crystal, symmetry, system, experiment, functional, result
Li2Mn3Te4, I-42m, transition: Curie, -, r²SCAN linear response, Curie-Weiss temperature by linear response -1045 K
Si4O7BrCl, C2/m, -, -, DFT-r2SCAN, density 1.88 g/cm³; energy above competing phases 32 meV/atom; cohesive energy 5.80 eV/atom
K2Cu3SiF12, Pn-3m, -, -, r²SCAN+rVV10, density 3.71 g/cm³; energy above competing phases 64 meV/atom
Li2(OH)I, Pnma, -, volume 19.12 Å³/atom (diffraction), r²SCAN+rVV10, volume 18.6 Å³ per atom
LuYO3, Cm, compare: mixture, -, LDA against the same mixture, energy in LDA above the mixture of its competing phases 18 meV per atom
nickel perchlorate (Ni(ClO4)2), R-3, -, -, r²SCAN+rVV10, density 3.16 g/cm³; energy above competing phases 164 meV/atom; cohesive energy 2.95 eV/atom
K2CeAg2S4, C2/m, -, -, DFT-HSE06, calculated least direct gap 1.65 eV
Yb3Ag4, Immm, -, -, DFT-r2SCAN, volume 24.2 Å³ per atom